We ran LDA on TiSiO4 (space group P-6m2) and found that its lattice constant a is 5.553 Å and its lattice constant c is 9.014 Å.
When the (11-20) surface of CdGeN2 (space group R3m) (10.0 Å film) is calculated with LDA (remark: doubtful: it includes the strain energy of another functional's geometry), the surface energy is 0.85 J/m2.
When a neutral O vacancy (6-fold site) in Ba3SrTa2O9 (space group P-3m1) (30-atom cell) is calculated with LDA, the mean outward shift of the defect site's first shell of neighbours is 0.025 Å and the largest shift of a host atom is 0.179 Å.
When neutral nitrogen in an interstitial position in Si4 Ta1 Ti3 (space group Pmmm) (32-atom cell, chemical potentials of the pure elements) is calculated with PET-MAD-S 1.6 (machine-learned potential), the defect formation energy is 0.34 eV.
When the (10-10) surface of fully lithiated graphite (LiC6) (t_film = 7.5 Å) is calculated with GGA-PBE, the density of states within about 0.2 eV of the Fermi level is 0.302 states/eV per atom.
We ran HSE06@PBE on LiF2H (space group R-3m) and found that its calculated widest gap near the Fermi level is 10.27 eV and its calculated gap between filled and empty levels is 10.27 eV.
When neutral fluorine in an interstitial position in 2H-ZnS (Zn-rich limit, 36-atom supercell) is calculated with optB86b-vdW (remark: doubtful: it includes the strain energy of another functional's geometry), the defect formation energy is -0.96 eV.
When gallium incorporated on the silicon sublattice in La2 O9 Si3 (space group P6_3/m) (1 in every 6 substituted) is calculated with PBE+D3 (remark: doubtful: the moment doesn't fit the electron count, so bands are partly filled on this k-mesh), the calculated widest gap near the Fermi level is 4.540 eV and the calculated gap between filled and empty levels is 0.000 eV.
We ran GGA-PBE on Ca1 H2 (space group P4_2/mnm) and found that its elastic constant C44 is 22.07 GPa and its Poisson's ratio (Hill average) is 0.347.
When Ir2 P1 (111) (space group Fm-3m) (t_film = 12.9 Å) is calculated with GGA-PBE, the density of states within about 0.2 eV of the Fermi level is 0.406 states/eV per atom.
We ran vdW-DF-cx on Ti substituting for Ta in TaIrO4 (space group Pmn21) (1 in 4) and found that its substitution energy is -1.61 eV.
We ran GGA-PBE on O4 Ta1 V1 (space group I-4m2) and found that its volume is 12.5 Å³/atom.
We ran LDA on a 2D slab of Sn1 Te1 (space group R-3m) (1 ML) and found that its ionization energy is 4.56 eV.
We ran MACE-MPA-0 (machine-learned potential) on a neutral germanium vacancy defect in Ge2 O8 Si1 Sn1 (space group Immm) (36-atom cell, chemical potentials of the pure elements) and found that its defect formation energy is 10.30 eV.
When a 2D slab of Ga1 In3 Te4 (space group Pm) (2L) is calculated with PET-MAD-S 1.6+D3(BJ) (machine-learned potential), the cleavage energy is 0.29 J/m2.
When Br12 Ir2 Mn1 Ti1 (space group C2) is calculated with vdW-DF-cx, the hole mass (harmonic mean over directions) is 1.472 m_e, the largest spin moment on one atom is 4.335 μB and the energy of mixing from TiIrBr6 and MnIrBr6 in the C2/c structure is -32.91 meV/atom.
We ran r2SCAN+SOC on zinc-blende TaC (110) (t_film = 3.4 Å) (remark: doubtful: it includes the strain energy of another functional's geometry) and found that its surface energy is 2.55 J/m2. Experimentally, TaC (phase not stated) has a mean surface energy of 1.29 J/m² (1373 K).
When neutral fluorine in an interstitial position in Ga2 N3 Sc1 (space group P6_3mc) (periodic cell with 48 atoms) is calculated with r2SCAN+D3(BJ)-ATM (remark: doubtful: the moment doesn't fit the electron count, so bands are partly filled on this k-mesh), the net spin moment of the cell is 0.623 μB and the largest spin moment on one atom is 0.056 μB.
When a neutral Al-on-In antisite in Cu2InAlO4 (space group P-3m1) (32-atom cell) is calculated with GGA-PBE, the mean outward shift of the defect site's first shell of neighbours is -0.190 Å and the largest shift of a host atom is 0.191 Å.
We ran vdW-DF-cx on a sheet of W2S3Se (space group Cm) (1 layer) (remark: doubtful) and found that its electron affinity is 4.02 eV.
We ran GGA-PBEsol on the (111) surface of Cu2O (space group Pn-3m) (7.3 Å film) and found that its electron affinity is 4.26 eV. In the lab, Cu2O (cuprite, Pn-3m) shows an electron affinity of 3.2 eV.
When BAlNP (space group R3m) is calculated with GGA-PBEsol, the lattice constant a is 3.158 Å and the lattice constant c is 15.89 Å.
We ran optB88-vdW on Ge1 Pt2 Si1 (space group Pmma) (remark: doubtful: it includes the strain energy of another functional's geometry) and found that its energy of formation is -0.33 eV/atom.
When Ge3 N8 Si2 Sn1 (space group Pm) is calculated with revPBE (remark: doubtful: it includes the strain energy of another functional's geometry), the energy of formation is -0.03 eV/atom.
We ran MACE-MPA-0+D3(BJ) (machine-learned potential) on Ca2 O6 Sn1 Ti1 (space group P4/mmm) and found that its shear modulus (Hill average) is 96.94 GPa, its Young's modulus (Hill average) is 246.1 GPa, its elastic constant C11 is 304.1 GPa, its elastic constant C12 is 134.4 GPa, its elastic constant C13 is 98.12 GPa and its elastic constant C33 is 329.3 GPa.
We ran GGA-PBEsol on Ba2 H6 Pt1 (space group Cmce) and found that its calculated smallest direct gap is 1.549 eV.
We ran GGA-PBE on the (11-20) surface of InGa2Sb2Bi (space group P3m1) (4.5 Å film) and found that its ionization energy is 4.47 eV.
When tetragonal CsReO4 (001) (space group I4_1/amd) (t_film = 11.0 Å) is calculated with HSE06@PBE, the ionization energy is 8.55 eV.
When Bi1 O4 P1 (space group Cmcm) is calculated with MS2 (remark: doubtful: it includes the strain energy of another functional's geometry), the energy of formation is -2.05 eV/atom. In the lab, Bi1 O4 P1 (monoclinic, P21/c) shows a formation enthalpy of -1173 kJ/mol.
When Pb2ZrNbO6 (space group Fm-3m) is calculated with LDA, the density of states within about 0.4 eV of the Fermi level is 0.368 states/eV per atom.
We ran WC on rock-salt HfC and found that its density of states within about 0.4 eV of the Fermi level is 0.149 states/eV per atom.
When L11 PtCo (11-20) (t_film = 4.1 Å) is calculated with GGA-PBE, the net moment is 1.21 μB/atom.